AuCuGa2Te3Se (Cm) by PET-MAD-S 1.6+D3(BJ) (machine-learned potential) => V/N 26.8 Å3/atom
SrPtGe3 (Fmm2) by MACE-MPA-0 (machine-learned potential) => V/N 21.2 Å3/atom
ScZrF6 (Fm-3m) by MS0 => V/N 17.7 Å3/atom
Sc2InGaN4 (Pm) by SOGGA => V/N 13.6 Å3/atom
Sc5Ga3N8 (Immm) by PBEsol => V/N 10.6 Å3/atom
Pb2AuI7 (P-1) by MACE-MPA-0+D3(BJ) (machine-learned potential) => V/N 38.9 Å3/atom
LiAgAlGaS4 (I-4) by PET-OMat-S (machine-learned potential) => V/N 20.9 Å3/atom
RbBrF6 (R-3m), +1.5% isotropic strain within the (10-10) plane by WC => V/N 17.1 Å3/atom
KLaSn2O6 (C2/m) by PBEsol => V/N 18.6 Å3/atom
Nb2S (P4/nmm) by r2SCAN+D3(BJ) => V/N 16.9 Å3/atom
AgCa2GaTe4 (I-42m) by r2SCAN => V/N 37.3 Å3/atom
Cs2KCo3Se6 (C2/m), -1.2% biaxial strain in the (100) plane by PBEsol => V/N 21.8 Å3/atom
Ba2Ga3Si (P-6m2) by AM05 => V/N 27.2 Å3/atom
Li5GaO4 (P2/m) by PBEsol => V/N 8.2 Å3/atom; vs experiment: Li5GaO4 (Pbca): volume = 9.60 Å³/atom (diffraction)
cubic Na3Sb (Fm-3m) by vdW-DF-cx => V/N 26.8 Å3/atom; vs experiment: Na3Sb (P63/mmc): volume = 29.48 Å³/atom (diffraction)
Lu2ScInGaN5 (Imm2) by HSE06 => V/N 12.1 Å3/atom
kesterite-type Cu2ZnSnS4 by r2SCAN => V/N 19.8 Å3/atom; vs experiment: volume = 20.02 Å³/atom (293 K, diffraction)
In5N4Sb (I-4) by HSE06 => V/N 18.1 Å3/atom
Zr4Te4SSe3 (Cm) by rVV10 => V/N 28.7 Å3/atom
In2Ge2ScGaTe6 (C2) by r2SCAN => V/N 28.8 Å3/atom
AgGaPH (P3m1) by PET-MAD-S 1.6 (machine-learned potential) => V/N 16.2 Å3/atom
Tl2ThSnS4 (P2/m) by PBEsol => V/N 27.0 Å3/atom
AlBP2 (R3m), under 6 GPa by optB88-vdW => V/N 15.7 Å3/atom
BaO3 (Aea2) by HSE06 => V/N 17.0 Å3/atom
I8BrCl3 (P1), -0.75% isotropic strain within the (100) plane by rVV10 => V/N 38.7 Å3/atom
Fe5NiGa2 (I4/mmm), -2% biaxial strain in the (100) plane by r2SCAN => V/N 11.6 Å3/atom
Au3Sn (P63/mmc) by optPBE-vdW => V/N 20.2 Å3/atom
Li2InAlSeS3 (P1), +0.8% isotropic strain within the (001) plane by HSE06 => V/N 22.2 Å3/atom
NbRh2Zn (Immm) by PBEsol => V/N 14.4 Å3/atom
BaZn2AlSi (Fmm2) by HSE06 => V/N 21.7 Å3/atom
chalcopyrite CuInS2 (I-42d) by LDA => V/N 20.3 Å3/atom; vs experiment: volume = 21.22 Å³/atom (diffraction)
AlAsO4 (Fd-3m) by r2SCAN => V/N 10.4 Å3/atom; vs experiment: AlAsO4 (P3121): volume = 13.68 Å³/atom (diffraction)